Calculated properties

[DFT (r2SCAN)] Al2 Fe1 Ir2 Ta1 (space group P3̄m1): average volume per atom = 14.1 Å³/atom
[r²SCAN+rVV10] Na3C26(BH4)2 (space group P1): average volume per atom = 9.5 Å³/atom
[r²SCAN+rVV10] NaGaSe2 (space group I-4m2): average volume per atom = 23.4 Å³/atom
[DFT (r2SCAN)] Mn7W(PO4)12 (space group P1): average volume per atom = 11.5 Å³/atom
[HSEsol] O47 S1 Sb16 W8 (space group P1): average volume per atom = 14.1 Å³/atom
[r²SCAN+rVV10] Ba1 Bi2 O24 Ru8 (space group Cm): average volume per atom = 13.2 Å³/atom
[hybrid DFT (HSE06)] Al18 O32 Zn5 (space group R3m): average volume per atom = 9.4 Å³/atom
[DFT (r2SCAN)] Li3Zn4NbSe4S4 (space group P-4): average volume per atom = 22.0 Å³/atom
[DFT (r2SCAN)] O4 Y2 (space group C2/m): average volume per atom = 12.9 Å³/atom; vs experiment: O4 Y2 (P21/c): volume 17.16 Å³/atom (diffraction)
[DFT (PBEsol)] Si1 Tc3 (space group C2/m): average volume per atom = 13.3 Å³/atom
[DFT (r2SCAN)] Rb3BO3 (space group P21/c): average volume per atom = 18.9 Å³/atom
[r²SCAN+rVV10] Cu4 Li1 Na1 Sn2 (space group P3̄m1): average volume per atom = 18.4 Å³/atom